## MgB2C2 in Cmce, (111) surface, ending in B over C, B, C and BC, from the bulk band edges
HSE06 hybrid DFT results
ionization potential: 5.08 eV

## chalcopyrite AgInS<sub>2</sub> (1 0 1) surface in I-42d, top layer Ag, then S, from the bulk band edges
HSE06 hybrid DFT results
ionization potential: 6.26 eV

## Ba<sub>3</sub>Ce<sub>2</sub>(CO<sub>3</sub>)<sub>5</sub>F<sub>2</sub> (0 0 1) surface in C2/m, top layer 2 O, then BaC, from the bulk band edges
r²SCAN+U results
ionization potential: 3.55 eV

## keutschite (AgCu<sub>2</sub>AsS<sub>4</sub>), (0 0 1) slab, top layer half a layer of Cu, then 2 S, from the bulk band edges
HSE06 hybrid DFT results
ionization potential: 5.44 eV

## Cs<sub>3</sub>La(N<sub>3</sub>)<sub>6</sub> (0 0 1) surface in P-1, top layer N, then N and CsN, from the bulk band edges
r2SCAN meta-GGA results
ionization potential: 5.21 eV

## SrGe<sub>2</sub>O<sub>5</sub> (1 0 0) surface in C2/c, top layer O, then O and SrGe<sub>2</sub>O, from the bulk band edges
r2SCAN meta-GGA results
ionization potential: 6.93 eV

## Tl<sub>2</sub>Cu<sub>2</sub>Hf<sub>3</sub>Se<sub>8</sub> (2 0 -1) surface in C2/m, top layer Tl, then Se, from the bulk band edges
r²SCAN+rVV10 results
ionization potential: 4.54 eV

## K<sub>2</sub>CuNbS<sub>4</sub> (0 1 0) surface in Fddd, top layer 2 S, then K<sub>2</sub>CuNb, from the bulk band edges
r²SCAN+rVV10 results
ionization potential: 5.52 eV

## Na<sub>2</sub>NbO<sub>2</sub>(AsO<sub>4</sub>) in C2/c, (0 0 1) slab, top layer half a layer of O, then O, NaOAs, Nb, 2 O, O, 2 Na, O, 2 O, Nb, NaOAs, O, 2 O and O, from the bulk band edges
HSE06 hybrid DFT results
ionization potential: 8.73 eV

## NbS2Cl2 in C2/m, (110) surface, ending in Cl over S, from the bulk band edges
HSE06 hybrid DFT results
ionization potential: 6.66 eV

## Cu2CdGeSe3S in Cm, (010) surface, ending in half a plane of CuSe over CdGeSeS, from the bulk band edges
r2SCAN meta-GGA results
ionization potential: 5.48 eV

## La<sub>2</sub>NiScO<sub>6</sub> (0 1 0) surface in P2<sub>1</sub>/c, top layer O, then O and La<sub>2</sub>NiScO<sub>2</sub>, from the bulk band edges
HSE06 hybrid DFT results
ionization potential: 6.60 eV

## AgScSnS<sub>4</sub> (0 1 1) surface in Imma, top layer half a layer of Sn, then Ag, from the bulk band edges
r2SCAN meta-GGA results
ionization potential: 5.76 eV

## YAl<sub>3</sub>Cl<sub>12</sub> (10-12) surface in P3<sub>1</sub>12, top layer Cl, then 2 Cl, from the bulk band edges
r²SCAN+rVV10 results
ionization potential: 8.41 eV

## SrSnO3 in Imma, (011) surface, ending in half a plane of O over Sn, from the bulk band edges
r2SCAN meta-GGA results
ionization potential: 7.55 eV
experimental value: SrSnO3 (Pnma): ionisation energy 7.923 eV (film, 11 nm, in situ UPS)

## CaCu<sub>2</sub>S<sub>2</sub> (10-12) surface in P-3m1, top layer S, then Cu, from the bulk band edges
r2SCAN meta-GGA results
ionization potential: 4.33 eV